At the DFT-r2SCAN level, dicobalt nitride (Co₂N) (P3̄1m, no. 162) shows a V/N of 8.8 Å3/atom. As measured, Co2N (Pnnm) has a volume of 9.52 Å³/atom (diffraction). According to PET-OMat-S (machine-learned potential), ordered Pt₂Al₂.₅In₀.₅ (Cm, no. 8) has a V/N of 17.0 Å3/atom. According to DFT-r2SCAN, a (101̄0)-oriented In₂Ti₆N surface (P3̄m1, no. 164) (slab thickness = 10.2 Å) has a density of states within about 0.2 eV of the Fermi energy of 1.306 states/eV per atom. At the DFT-HSE06 level, Rh₄YMgSb₂ (R3̄m, no. 166) shows a density of states within about 0.2 eV of the Fermi energy of 0.392 states/eV per atom. At the DFT-PBEsol level, a (1 1 1)-oriented Ir₃Cr surface (Pm3̄m, no. 221) (slab thickness = 4.4 Å) shows a density of states within about 0.2 eV of the Fermi energy of 1.250 states/eV per atom and a highest spin moment of any atom of 0.000 μ_B. According to MACE-MPA-0 (machine-learned potential), AgPd₂V (P4/mmm, no. 123) has a ΔH_f of -0.18 eV/atom. According to BLYP, the neutral V_Rh defect (next to 6 Ga and 3 Mg) in GaRhMg (P31m, no. 157) (supercell size: 27 atoms) has a density of states within about 0.4 eV of the Fermi energy of 0.391 states/eV per atom. At the DFT (LDA) level, the Cl_O defect (site 11 of 12) in Al₁₅Fe₉O₃₂ (C2/m, no. 12) (substitution level 1/32) (remark: not the ground state) shows a density of states within about 0.4 eV of the Fermi energy of 0.451 states/eV per atom, a spin polarization near E_F of -92.31 %, a total spin magnetic moment of the cell of 36.03 μ_B and a highest spin moment of any atom of 3.631 μ_B.